According to PBE+D3(BJ), a sheet of WSSe (R3m) (4 layers) has an average nearest-neighbor distance of 2.453 angstrom, a thickness between the outermost atoms of 22.05 angstrom and a mean layer spacing of 6.263 angstrom.

At the PBE0@PBE level, a neutral Zr-on-Zn antisite in ZnZrO3 (R3c) (40-atom cell) shows a calculated largest gap near EF of 5.239 eV and a calculated E_LUMO − E_HOMO of 1.224 eV.

According to rev-vdW-DF2, the neutral selenium vacancy in PtSSe (P21/m) (24 atoms/cell) (remark: doubtful: the average over energy may be far from the value at the Fermi level itself, and can even change the other way) has a density of states within about 0.4 eV of the Fermi energy of 0.269 states/eV per atom.

According to RPBE, 4H-zinc(II) sulfide (11-20) (7.7 Å thick film) has an ionization energy of 6.2 eV. Experiment gives ZnS (phase not stated) an ionisation energy of 7.5 eV.

According to PBEsol, LuYOsAg (F-43m) has an a-axis lattice constant of 6.832 angstrom, a ρ of 11.71 g cm⁻³, an average nearest-neighbor distance of 2.958 angstrom and a shortest interatomic distance of 2.958 angstrom.

At the SevenNet-0 (machine-learned potential) level, Cu2InAlO4 (C2/m) shows an E_form of -1.6 eV per atom.

At the LDA level, rutile vanadium(IV) oxide (001) (6.8 Å thick film) shows a surface formation energy of 1.7 J m-2.

According to PBE, wurtzite gallium(III) phosphide (P63mc) has an a-axis lattice constant of 3.882 angstrom, a c lattice constant of 6.396 angstrom, a ρ of 4.007 g cm⁻³, an average nearest-neighbor distance of 2.381 angstrom and a shortest interatomic distance of 2.381 angstrom. Experimentally, GaP (P63mc) has a = 3.842, c = 6.335 Å (nanostructure, synchrotron X-ray diffraction). Experimentally, GaP (zinc blende, F-43m) has a density of 4.138 g/cm³.

At the r2SCAN level, the (010) surface of orthorhombic Ag2SO4 (Fddd) (5.7 Å film) shows an electron affinity of 4.7 eV.

According to PBE, AlInGaB3N3P3 (P3) has an electron band mass of 0.26 mₑ.

At the PBEsol level, ReCoP (010) (Pnma) (7.5 Å thick film) shows an average nearest-neighbor distance of 2.235 angstrom, a slab thickness between the outermost nuclei of 5.820 angstrom and a shortest interatomic distance of 2.165 angstrom.

According to PBEsol, CsSbO2 (001) (C2/c) (7.1 Å thick film) has an electron affinity of 1.9 eV.

At the WC level, V2MoWO8 (P1) shows a net magnetic moment μ of 0.3 μB per atom.

At the PBE level, the (111) face of dicopper oxide (Cu2O) (Pn-3m) (7.3 Å thick film) shows an ionization energy of 4.8 eV. In experiments on the (111) surface of Cu2O (Pn-3m), the ionisation energy is 5.54 eV (cuprite, simple cubic, (111) face, 300 K, photoemission with 6 eV laser light).

According to PBEsol, hcp copper (0001) (16.6 Å thick film) has a density of states within about 0.2 eV of the Fermi energy of 0.333 states/eV per atom.

According to PBEsol, Ge substituting for C in CO2 (P3121) (1 in 9) has a substitutional energy of -2.0 eV.